Relaxed structures from a DFT study of Pd on Ga's site in GaN (P63mc); neutral

They can include metastable forms, forms that only their symmetry keeps from distorting, and reference structures, such as a clean host or a free molecule. Many lattices were held, and may come from another functional.

A supercell with the defect (35 Ga, 36 N and 1 Pd atoms, net moment 3 μB), relaxed in r2SCAN:
72
Lattice="9.567 0 0 4.7835 8.2853 0 0 0 10.3854" pbc="T T T"
Ga 3.206 1.849 0.006
Ga 6.366 1.849 0.006
Pd 9.569 1.843 0.007
Ga 4.786 4.605 -0.001
Ga 7.963 4.615 0.006
Ga 11.176 4.615 0.006
Ga 6.383 7.352 0.006
Ga 12.756 7.351 0.006
N 3.188 1.839 1.959
N 6.374 1.839 1.959
N 4.781 4.6 1.954
N 7.969 4.602 1.959
N 11.159 4.601 1.959
N 6.376 7.361 1.959
N 9.564 7.362 1.953
N 12.753 7.361 1.959
N 9.564 1.839 2.108
Ga 1.608 0.909 2.617
Ga 4.781 0.916 2.596
Ga 7.954 0.909 2.617
Ga 3.187 3.68 2.597
Ga 6.375 3.68 2.597
Ga 9.564 3.699 2.617
Ga 4.781 6.441 2.597
Ga 7.972 6.443 2.596
Ga 11.157 6.443 2.596
N 4.786 0.921 4.549
N 3.193 3.686 4.55
N 6.379 3.686 4.55
N 4.786 6.444 4.55
N 7.977 6.447 4.549
N 11.162 6.448 4.549
N 1.606 0.918 4.572
N 7.966 0.918 4.572
N 9.57 3.695 4.572
Ga 3.199 1.847 5.192
Ga 6.374 1.847 5.192
Ga 9.57 1.844 5.185
Ga 4.786 4.605 5.194
Ga 7.969 4.61 5.192
Ga 11.17 4.61 5.192
Ga 6.381 7.36 5.192
Ga 9.569 7.367 5.195
Ga 12.758 7.359 5.192
N 3.194 1.845 7.141
N 6.367 1.845 7.141
N 4.781 4.6 7.15
N 7.961 4.604 7.141
N 11.168 4.605 7.141
N 6.374 7.352 7.141
N 12.754 7.352 7.141
N 9.564 1.839 7.151
N 9.564 7.362 7.151
Ga 1.602 0.913 7.761
Ga 4.781 0.92 7.791
Ga 7.96 0.912 7.761
Ga 3.187 3.68 7.789
Ga 6.375 3.68 7.789
Ga 9.564 3.692 7.761
Ga 4.781 6.441 7.789
Ga 7.969 6.441 7.791
Ga 11.16 6.441 7.791
N 1.712 0.856 9.693
N 4.786 0.923 9.745
N 7.86 0.856 9.693
N 3.193 3.685 9.746
N 6.38 3.685 9.746
N 9.57 3.817 9.693
N 4.786 6.445 9.746
N 7.975 6.446 9.745
N 11.164 6.446 9.745
Ga 9.569 7.367 10.381

A supercell with the defect (95 Ga, 96 N and 1 Pd atoms, net moment 3 μB), relaxed in r2SCAN:
192
Lattice="12.756 0 0 6.378 11.047 0 0 0 15.5782" pbc="T T T"
Ga 3.212 1.848 0.006
Ga 6.378 1.845 0.002
Ga 9.544 1.847 0.006
Pd 12.753 1.839 0.002
Ga 4.787 4.605 0
Ga 7.971 4.605 0
Ga 11.147 4.621 0.005
Ga 14.367 4.619 0.006
Ga 6.379 7.363 0
Ga 9.566 7.364 0.002
Ga 15.947 7.363 0.002
Ga 7.981 10.105 0.005
Ga 17.532 10.103 0.006
N 3.192 1.841 1.96
N 6.377 1.842 1.958
N 9.562 1.841 1.96
N 4.783 4.602 1.957
N 7.973 4.602 1.957
N 11.159 4.605 1.959
N 14.352 4.605 1.96
N 6.378 7.365 1.957
N 9.566 7.364 1.958
N 12.756 7.364 1.956
N 15.946 7.363 1.958
N 7.974 10.123 1.96
N 11.161 10.126 1.956
N 14.35 10.126 1.956
N 17.537 10.122 1.96
N 12.755 1.84 2.105
Ga 1.611 0.91 2.616
Ga 4.786 0.919 2.599
Ga 7.969 0.919 2.599
Ga 11.143 0.91 2.617
Ga 3.188 3.682 2.601
Ga 6.378 3.683 2.598
Ga 9.567 3.682 2.601
Ga 12.755 3.701 2.616
Ga 4.784 6.443 2.597
Ga 7.972 6.443 2.597
Ga 11.16 6.446 2.599
Ga 14.351 6.446 2.599
Ga 6.378 9.206 2.601
Ga 9.569 9.203 2.599
Ga 12.755 9.205 2.595
Ga 15.942 9.203 2.599
N 1.604 0.916 4.572
N 4.786 0.921 4.555
N 7.972 0.921 4.555
N 11.153 0.916 4.572
N 3.19 3.683 4.557
N 6.379 3.683 4.553
N 9.568 3.683 4.557
N 12.757 3.693 4.572
N 4.785 6.445 4.553
N 7.973 6.445 4.553
N 11.162 6.446 4.554
N 14.352 6.446 4.554
N 6.379 9.207 4.557
N 9.569 9.205 4.555
N 12.757 9.206 4.551
N 15.945 9.205 4.555
Ga 3.194 1.842 5.201
Ga 6.379 1.842 5.194
Ga 9.563 1.842 5.201
Ga 12.757 1.842 5.188
Ga 4.785 4.604 5.193
Ga 7.973 4.604 5.193
Ga 11.16 4.607 5.2
Ga 14.354 4.607 5.2
Ga 6.379 7.364 5.193
Ga 9.568 7.365 5.193
Ga 12.757 7.366 5.193
Ga 15.946 7.365 5.193
Ga 7.975 10.123 5.2
Ga 11.163 10.127 5.193
Ga 14.35 10.126 5.193
Ga 17.539 10.123 5.2
N 6.377 1.841 7.149
N 12.755 1.841 7.148
N 4.784 4.603 7.148
N 7.971 4.603 7.148
N 6.377 7.363 7.148
N 9.566 7.364 7.149
N 12.755 7.365 7.149
N 15.945 7.364 7.149
N 11.162 10.125 7.149
N 14.349 10.125 7.149
N 3.19 1.841 7.154
N 9.564 1.841 7.154
N 11.159 4.604 7.154
N 14.351 4.604 7.154
N 7.972 10.124 7.154
N 17.538 10.124 7.154
Ga 1.593 0.92 7.788
Ga 4.785 0.919 7.789
Ga 7.97 0.919 7.789
Ga 11.161 0.92 7.788
Ga 3.191 3.683 7.789
Ga 6.377 3.682 7.789
Ga 9.564 3.683 7.788
Ga 12.755 3.681 7.788
Ga 4.783 6.444 7.789
Ga 7.972 6.444 7.789
Ga 11.161 6.446 7.789
Ga 14.35 6.446 7.789
Ga 6.377 9.202 7.789
Ga 9.568 9.204 7.789
Ga 12.755 9.205 7.79
Ga 15.942 9.204 7.789
N 1.596 0.921 9.745
N 4.786 0.92 9.743
N 7.971 0.92 9.743
N 11.161 0.921 9.745
N 3.193 3.685 9.741
N 6.379 3.683 9.745
N 9.565 3.685 9.741
N 12.757 3.684 9.745
N 4.784 6.445 9.745
N 7.973 6.445 9.745
N 11.162 6.448 9.744
N 14.351 6.448 9.743
N 6.379 9.203 9.742
N 9.57 9.205 9.744
N 12.757 9.206 9.746
N 15.943 9.205 9.743
Ga 3.194 1.844 10.377
Ga 6.379 1.842 10.385
Ga 9.563 1.844 10.377
Ga 12.756 1.842 10.382
Ga 4.785 4.604 10.386
Ga 7.972 4.604 10.386
Ga 11.159 4.606 10.377
Ga 14.355 4.606 10.377
Ga 6.379 7.364 10.386
Ga 9.568 7.365 10.385
Ga 12.757 7.366 10.386
Ga 15.946 7.365 10.385
Ga 7.974 10.123 10.377
Ga 11.163 10.127 10.386
Ga 14.351 10.127 10.386
Ga 17.54 10.123 10.377
N 3.196 1.846 12.329
N 6.377 1.842 12.34
N 9.558 1.845 12.329
N 12.754 1.84 12.346
N 4.784 4.603 12.342
N 7.971 4.603 12.342
N 11.153 4.606 12.33
N 14.358 4.606 12.329
N 6.377 7.363 12.342
N 9.565 7.364 12.34
N 12.755 7.363 12.342
N 15.945 7.363 12.34
N 7.972 10.117 12.33
N 11.16 10.126 12.342
N 14.35 10.126 12.342
N 17.539 10.116 12.329
Ga 1.606 0.913 12.956
Ga 4.784 0.921 12.98
Ga 7.97 0.921 12.98
Ga 11.147 0.912 12.955
Ga 3.189 3.682 12.979
Ga 6.377 3.682 12.981
Ga 9.566 3.682 12.978
Ga 12.755 3.695 12.956
Ga 4.783 6.444 12.981
Ga 7.972 6.444 12.981
Ga 11.159 6.444 12.981
Ga 14.351 6.444 12.981
Ga 6.377 9.205 12.978
Ga 9.566 9.204 12.981
Ga 12.755 9.205 12.982
Ga 15.944 9.203 12.98
N 11.037 0.85 14.887
N 1.716 0.853 14.888
N 4.798 0.92 14.937
N 7.958 0.92 14.937
N 3.193 3.685 14.937
N 6.379 3.684 14.938
N 9.565 3.684 14.937
N 12.758 3.821 14.888
N 4.785 6.444 14.938
N 7.972 6.444 14.938
N 11.156 6.457 14.937
N 14.357 6.457 14.937
N 6.379 9.204 14.937
N 9.575 9.195 14.937
N 12.756 9.206 14.938
N 15.937 9.193 14.937
Ga 12.756 7.365 15.576
Ga 11.162 10.126 15.576
Ga 14.35 10.126 15.576

A supercell with the defect (35 Ga, 36 N and 1 Pd atoms, net moment 3 μB), relaxed in HSE06 with r2SCAN's correction to the forces for the k-mesh:
72
Lattice="9.5511 0 0 4.7755 8.2715 0 0 0 10.3603" pbc="T T T"
Ga 3.201 1.845 0.005
Ga 6.354 1.845 0.005
Pd 9.554 1.84 0
Ga 7.949 4.608 0.005
Ga 11.157 4.608 0.005
Ga 6.373 7.338 0.005
Ga 12.734 7.338 0.005
N 9.548 7.35 1.95
N 3.182 1.836 1.956
N 6.363 1.836 1.956
N 4.773 4.593 1.951
N 7.956 4.594 1.956
N 11.141 4.594 1.956
N 6.365 7.349 1.955
N 12.732 7.349 1.956
N 9.548 1.836 2.093
Ga 1.604 0.908 2.609
Ga 4.773 0.915 2.589
Ga 7.942 0.908 2.609
Ga 3.182 3.674 2.59
Ga 6.365 3.675 2.59
Ga 9.549 3.692 2.609
Ga 4.773 6.431 2.59
Ga 7.959 6.433 2.589
Ga 11.139 6.432 2.589
N 4.778 0.919 4.54
N 3.188 3.68 4.54
N 6.368 3.679 4.54
N 4.778 6.434 4.54
N 7.964 6.437 4.54
N 11.144 6.437 4.54
N 1.603 0.917 4.561
N 7.954 0.917 4.561
N 9.554 3.688 4.56
Ga 3.193 1.843 5.179
Ga 6.363 1.843 5.179
Ga 9.553 1.84 5.172
Ga 4.778 4.597 5.181
Ga 7.956 4.602 5.179
Ga 11.151 4.602 5.179
Ga 6.37 7.348 5.179
Ga 12.736 7.348 5.179
Ga 9.553 7.355 5.181
N 3.189 1.841 7.125
N 6.357 1.841 7.125
N 9.549 1.836 7.135
N 4.773 4.593 7.134
N 7.948 4.597 7.125
N 11.149 4.597 7.125
N 6.364 7.34 7.125
N 9.548 7.35 7.135
N 12.733 7.341 7.125
Ga 1.6 0.911 7.741
Ga 7.947 0.911 7.741
Ga 9.548 3.686 7.742
Ga 4.773 0.918 7.772
Ga 3.182 3.674 7.769
Ga 6.364 3.674 7.769
Ga 4.773 6.431 7.769
Ga 7.956 6.431 7.771
Ga 11.142 6.431 7.772
N 1.704 0.857 9.673
N 4.778 0.921 9.723
N 7.852 0.857 9.673
N 3.187 3.679 9.724
N 6.369 3.679 9.724
N 9.553 3.805 9.674
N 4.778 6.434 9.724
N 7.962 6.435 9.723
N 11.146 6.436 9.723
Ga 4.778 4.597 10.359
Ga 9.554 7.355 10.356

A supercell with the defect (35 Ga, 36 N and 1 Pd atoms, net moment 3 μB), relaxed in PBEsol with r2SCAN's correction to the forces for the k-mesh:
72
Lattice="9.5416 0 0 4.7708 8.2633 0 0 0 10.3637" pbc="T T T"
Ga 3.194 1.846 0.007
Ga 6.353 1.846 0.007
Pd 9.543 1.839 0.011
Ga 4.774 4.593 0
Ga 7.943 4.6 0.006
Ga 11.146 4.599 0.007
Ga 6.364 7.335 0.006
Ga 12.725 7.334 0.007
N 9.539 7.342 1.949
N 3.179 1.834 1.955
N 6.357 1.834 1.955
N 4.768 4.588 1.951
N 7.948 4.589 1.955
N 11.13 4.589 1.954
N 6.359 7.341 1.954
N 12.718 7.341 1.955
N 9.539 1.833 2.094
Ga 1.603 0.907 2.609
Ga 4.768 0.913 2.591
Ga 7.933 0.906 2.609
Ga 3.178 3.67 2.592
Ga 6.358 3.67 2.592
Ga 9.539 3.688 2.609
Ga 4.768 6.424 2.592
Ga 7.951 6.426 2.591
Ga 11.127 6.425 2.591
N 4.774 0.919 4.54
N 3.185 3.676 4.54
N 6.362 3.676 4.54
N 4.774 6.427 4.54
N 7.956 6.431 4.54
N 11.133 6.431 4.54
N 1.602 0.916 4.56
N 7.945 0.915 4.56
N 9.545 3.685 4.56
Ga 3.19 1.842 5.182
Ga 6.357 1.842 5.182
Ga 9.544 1.839 5.172
Ga 4.774 4.593 5.184
Ga 7.948 4.598 5.182
Ga 11.14 4.597 5.182
Ga 6.365 7.341 5.182
Ga 9.544 7.348 5.185
Ga 12.724 7.34 5.182
N 3.185 1.839 7.126
N 6.351 1.839 7.127
N 9.538 1.833 7.131
N 4.768 4.588 7.134
N 7.94 4.592 7.126
N 11.137 4.592 7.127
N 6.357 7.333 7.127
N 9.539 7.342 7.136
N 12.72 7.333 7.126
Ga 1.596 0.911 7.747
Ga 7.94 0.911 7.747
Ga 9.538 3.68 7.747
Ga 4.768 0.917 7.776
Ga 3.178 3.671 7.773
Ga 6.358 3.671 7.773
Ga 4.768 6.424 7.773
Ga 7.948 6.424 7.776
Ga 11.13 6.424 7.776
N 1.699 0.86 9.675
N 4.774 0.921 9.725
N 7.847 0.858 9.674
N 3.185 3.676 9.725
N 6.363 3.676 9.725
N 9.545 3.798 9.674
N 4.774 6.428 9.725
N 7.954 6.43 9.725
N 11.135 6.429 9.725
Ga 9.544 7.348 10.36
